[HISS] SbSO [I4/mmm], +2% uniaxial strain along [110], other dimensions held (remark: without LO-TO splitting): highest optical phonon frequency at Γ = 562 1/cm
[SevenNet-l3i5 (machine-learned potential)] tetragonal RbF2 [I4/mmm, no. 139], uniaxial strain ε = +1% along [100] (remark: without LO-TO splitting): highest optical phonon frequency at Γ = 430 1/cm
[r2SCAN] hexagonal Ti4ZnInN2 [P-6m2, no. 187], uniaxial strain ε = -1% along [1-100] (remark: without LO-TO splitting): highest optical phonon frequency at Γ = 604 1/cm
[r²SCAN+rVV10] trigonal Hf2Pt2Se7Te [P3m1, no. 156], pressure: 8 GPa (remark: without LO-TO splitting): highest optical phonon frequency at Γ = 244 1/cm
[r2SCAN] orthorhombic Be4SO3 [Amm2, no. 38], (001) in-plane biaxial strain of -2% (remark: without LO-TO splitting): highest optical phonon frequency at Γ = 932 1/cm
[r2SCAN] hexagonal MgMoN2 [P6_3/mmc, no. 194], (11-20) biaxial strain, ε∥ = +2.4%, ε⊥ = 0 (remark: without LO-TO splitting): highest optical phonon frequency at Γ = 749 1/cm
[r2SCAN] ceria (CeO2) [Fm-3m, no. 225], (111) in-plane biaxial strain of +0.5% (remark: without LO-TO splitting): highest optical phonon frequency at Γ = 432 1/cm [measured: unstrained CeO2 (cubic fluorite, Fm-3m): highest zone-centre phonon 464 cm⁻¹ (ceramic, 300 K, Raman scattering)]
[PBEsol] ZrGaAl2 [I4/mmm], at 5 GPa (remark: without LO-TO splitting): highest optical phonon frequency at Γ = 327 1/cm
[PBEsol] BiInS3 [P21/m], +1.6% biaxial strain in the (010) plane, other dimensions held (remark: without LO-TO splitting): highest optical phonon frequency at Γ = 282 1/cm
[PBEsol] AlB2-type ZrB2 (remark: without LO-TO splitting): highest optical phonon frequency at Γ = 788 1/cm
[LDA] β1-Cu3Al [Fm-3m], +2% biaxial strain in the (111) plane, other dimensions held (remark: without LO-TO splitting): highest optical phonon frequency at Γ = 325 1/cm
[PET-MAD-S 1.6 (machine-learned potential)] tetragonal BaMg2AgGa [I4mm, no. 107] (remark: without LO-TO splitting): highest optical phonon frequency at Γ = 225 1/cm
[LDA] In3GaAs4 [P-4m2] (remark: without LO-TO splitting): highest optical phonon frequency at Γ = 246 1/cm
[PET-MAD-S 1.6 (machine-learned potential)] tetragonal Ag2CdZrS4 [I-42m, no. 121], (100) in-plane biaxial strain of -0.5% (remark: without LO-TO splitting): highest optical phonon frequency at Γ = 364 1/cm
[B3LYP] hexagonal CsKPdGe2 [P-6m2, no. 187], (10-10) in-plane biaxial strain of -1% (remark: without LO-TO splitting): highest optical phonon frequency at Γ = 396 1/cm
[HSE06] triclinic Cu2Hg2Sc2TeS5 [P1, no. 1] (remark: without LO-TO splitting): highest optical phonon frequency at Γ = 357 1/cm
[HSE06] YSc2AlN4 [R-3m], -1.6% biaxial strain in the (10-10) plane (remark: without LO-TO splitting): highest optical phonon frequency at Γ = 720 1/cm
[PBEsol] tetragonal LaFe2C2 [I4/mmm, no. 139] (remark: without LO-TO splitting): highest optical phonon frequency at Γ = 610 1/cm
[PBEsol] orthorhombic Zn3S2Se [Immm, no. 71] (remark: without LO-TO splitting): highest optical phonon frequency at Γ = 257 1/cm
[LDA] orthorhombic MoTa3 [Immm, no. 71], pressure: 8 GPa (remark: without LO-TO splitting): highest optical phonon frequency at Γ = 232 1/cm
[PBEsol] dolomite-type SrMgC2O6 (remark: without LO-TO splitting): highest optical phonon frequency at Γ = 1437 1/cm
[PBEsol] monoclinic Cu2NiSiO4 [P2/m, no. 10], uniaxial strain ε = +1.6% along [001] (remark: without LO-TO splitting): highest optical phonon frequency at Γ = 751 1/cm
[r2SCAN] rhombohedral Zn5STe4 [R3m, no. 160], shear strain of +3.38% between the [11-20] and [0001] directions (remark: without LO-TO splitting): highest optical phonon frequency at Γ = 306 1/cm
[SevenNet-0 (machine-learned potential)] tetragonal RbCo2P2 [I4/mmm, no. 139], in the CsCo2P2 lattice (remark: without LO-TO splitting): highest optical phonon frequency at Γ = 336 1/cm
[EAM (force field)] Ag4Al3 [Immm], -1% biaxial strain in the (001) plane (remark: doubtful: it relaxed to a cell whose proportions differ from the given one's by over 8%; without LO-TO splitting): highest optical phonon frequency at Γ = 266 1/cm
[r2SCAN] ReB2-type RuB2 [P6_3/mmc, no. 194], [0001] axis strained by +2%, remaining dimensions unchanged (remark: without LO-TO splitting): highest optical phonon frequency at Γ = 660 1/cm
[SevenNet-l3i5 (machine-learned potential)] tetragonal Nb5Fe [P4/mmm, no. 123] (remark: without LO-TO splitting): highest optical phonon frequency at Γ = 207 1/cm
[HSE06] MoPdNi4 [F-43m] (remark: without LO-TO splitting): highest optical phonon frequency at Γ = 439 1/cm
[r²SCAN+D3(BJ)] anticotunnite Li2S, (100) in-plane biaxial strain of -1.5% (remark: without LO-TO splitting): highest optical phonon frequency at Γ = 509 1/cm [measured: unstrained Li2S (Fm-3m): highest zone-centre phonon 373 cm⁻¹ (powder, Raman spectroscopy)]
[r2SCAN] orthorhombic NaH2SI [Pmma, no. 51] (remark: without LO-TO splitting): highest optical phonon frequency at Γ = 2568 1/cm
[r2SCAN] triclinic Mg2AsP7 [P1, no. 1], (001) biaxial strain, ε∥ = +2%, ε⊥ = 0 (remark: without LO-TO splitting): highest optical phonon frequency at Γ = 470 1/cm
[PET-MAD-S 1.6 (machine-learned potential)] tetragonal CdSn4Se5 [I4/m, no. 87] (remark: without LO-TO splitting): highest optical phonon frequency at Γ = 142 1/cm